Within HSE, ordered Ba<sub>0.25</sub>Sr<sub>0.25</sub>Ca<sub>0.5</sub>Te<sub>2</sub> in P422 is found to have an average volume per atom of 34.1 Å³/atom.
Fe2Al3Si in Fd-3m was studied in GGA-PBEsol, where its average volume per atom equals 12.6 Å³/atom.
Co<sub>7</sub>Pd in P-6m2 (biaxial ε<sub>∥</sub> = +0.5%, (10-10) plane) was studied in MACE-MPA-0 (machine-learned potential), where its average volume per atom equals 11.6 Å³/atom.
Zr<sub>2</sub>CrWTa<sub>4</sub>C<sub>8</sub> in P-1 (biaxial ε<sub>∥</sub> = -1.5%, (001) plane) was studied in r²SCAN, where its average volume per atom equals 11.0 Å³/atom.
HfPd<sub>7</sub> in Fm-3m (external pressure of 3 GPa) was studied in GGA-PBEsol, where its average volume per atom equals 14.9 Å³/atom.
Within GGA-PBEsol, SrSc2HfO6 in P4/mmm is found to have an average volume per atom of 12.4 Å³/atom.
Within r²SCAN, Pt<sub>2</sub>Zr<sub>2</sub>O in P4/mmm is found to have an average volume per atom of 15.9 Å³/atom.
Within BLYP, K2NiF4-type Rb2ZnF4 in I4/mmm is found to have an average volume per atom of 18.3 Å³/atom.
Within GGA-PBEsol, Au2CuSn4 in C2/m (+4.5% biaxial strain in the (010) plane) is found to have an average volume per atom of 22.7 Å³/atom.
AlN in F-43m was studied in GGA-PBEsol, where its average volume per atom equals 10.6 Å³/atom. Experimentally, AlN (P63mc) has a volume of 10.43 Å³/atom (diffraction).
Within rVV10, Fe2As2N3Br3 in P1 is found to have an average volume per atom of 22.2 Å³/atom.
RhGe<sub>2</sub> in Fm-3m was studied in DFT-LDA, where its average volume per atom equals 16.5 Å³/atom.
Within GGA-PBEsol, SrCo<sub>2</sub>B<sub>2</sub> in Fddd is found to have an average volume per atom of 12.6 Å³/atom.
Ga<sub>2</sub>NSb in P3m1 was studied in r²SCAN, where its average volume per atom equals 19.1 Å³/atom.
Within r²SCAN, RaCrS<sub>2</sub> in P4/nmm (biaxial ε<sub>∥</sub> = +1.5%, (001) plane) is found to have an average volume per atom of 26.1 Å³/atom.
Within GGA-PBEsol, Ba<sub>2</sub>SiS<sub>4</sub> in Ama2 is found to have an average volume per atom of 27.4 Å³/atom.
BaSbAsO<sub>6</sub> in P312 was studied in DFT-LDA, where its average volume per atom equals 14.3 Å³/atom.
C<sub>6</sub>H<sub>17</sub>BiN<sub>2</sub>O<sub>5</sub> in P-1 was studied in HSE06+D3, where its average volume per atom equals 8.8 Å³/atom.
Within WC, body-centered cubic Ag is found to have an average volume per atom of 16.9 Å³/atom. Measurements on Ag (Fm-3m) find a volume of 16.87 Å³/atom (diffraction).
LaNaK$_2$F$_6$ in I4/m (+1.5% (001) biaxial strain) was studied in HSE, where its average volume per atom equals 18.6 Å³/atom.
Within HISS, SrSi<sub>4</sub>O<sub>9</sub> in C2 is found to have an average volume per atom of 10.8 Å³/atom.
SnS<sub>3</sub> in P2<sub>1</sub>/m (external pressure of 1.5 GPa) was studied in rev-vdW-DF2, where its average volume per atom equals 22.6 Å³/atom.
KBaI<sub>2</sub>Br in P4/mmm (external pressure of 1.5 GPa) was studied in GGA-PBEsol, where its average volume per atom equals 49.5 Å³/atom.
ordered MnSe<sub>0.2</sub>Te<sub>0.8</sub> in I-4m2 (nonmagnetic calculation) was studied in r²SCAN (remark: doubtful: it relaxed to a cell whose proportions differ from the given one's by over 8%), where its average volume per atom equals 22.5 Å³/atom.